DFT results

Formula, Space group, Case, Method, Remark, Atomic volume [Å^3/atom], measured
orthorhombic WNbO5, "Amm2, #38", biaxially strained by +1.2% in the (001) plane, DFT-PBE, -, 14.0, -
MgScGaSnN4, Pm, -, DFT-PBE, -, 13.8, -
trigonal Mo2SSe2Te, "P3m1, #156", ordered P3m1 structure with 8% unlike-atom pairs, rev-vdW-DF2, -, 20.9, -
hexagonal MoHfN2, "P-6m2, #187", at 15 GPa, PET-OMAD-S (machine-learned potential), -, 10.2, -
trigonal MoCrN2, "P-3m1, #164", -, DFT-PBE, doubtful, 9.1, -
cubic AlCuRu, "F-43m, #216", -, DFT-PBEsol, -, 14.7, -
WMo3, C2/m, -1% biaxial strain in the (010) plane, DFT-PBEsol, -, 15.3, -
monoclinic Cu3Pt, "C2/m, #12", biaxially strained by -0.75% in the (100) plane, MEAM (force field), -, 12.7, -
SrPbSnTiO6, I-4, -0.75% biaxial strain in the (100) plane, PET-OMat-S (machine-learned potential), -, 13.0, -
trigonal NbTaC, "P-3m1, #164", -, DFT (LDA), -, 13.4, -
L10 NiCu, -, uniaxial [100] strain of +2%, PET-MAD-S 1.6 (machine-learned potential), -, 10.9, -
Cs-I, -, uniaxial [001] strain of -2.4%, DFT-r2SCAN, -, 122.7, "unstrained Cs (Im-3m): volume 111.66 Å³/atom (78 K, diffraction)"
monoclinic ZnSnMg6Se8, "C2/m, #12", biaxially strained by -1% in the (001) plane, MACE-MPA-0 (machine-learned potential), -, 21.4, -
orthorhombic PtTiSi2, "Pmmm, #47", uniaxial [010] strain of -2.4%, DFT-PBEsol, -, 14.0, -
cubic PbInLi2, "Fm-3m, #225", -, AM05, -, 20.1, -
tetragonal Ti2HfBa3O9, "P4mm, #99", biaxially strained by -1.2% in the (001) plane, DFT-PBE, -, 13.7, -
AuGa2, Fm-3m, -, DFT-PBEsol, -, 18.8, volume 18.57 Å³/atom (diffraction)
monoclinic Ti8Si5Ge3, "Pm, #6", uniaxial [010] strain of +1%, DFT-PBEsol, -, 15.4, -
In6N5P, Cm, -, GFN1-xTB (tight binding), -, 18.8, -
Sc2InAlN4, Cmmm, -2% uniaxial strain along [100], DFT-PBE, -, 11.1, -
Sc3InN4, C2/m, -1% biaxial strain in the (001) plane, SevenNet-0 (machine-learned potential), -, 11.7, -
monoclinic AlGeSiO6, "P2, #3", -, DFT (LDA), -, 15.8, -
trigonal WSiGe, "P3212, #153", uniaxial [0001] strain of +1.5%, DFT-PBEsol, -, 14.2, -
Pr3Fe3Ga4Al4, Immm, -, DFT-PBE, -, 18.8, -